revPBE+D3 gives neighborite (sodium magnesium fluoride) a formation energy per atom of -3.23 eV/atom. Experimentally, it has a formation enthalpy of -1716 kJ/mol (298 K).

HSE06 hybrid DFT gives Na2O2 [P-62m] a calculated bandgap of 3.96 eV.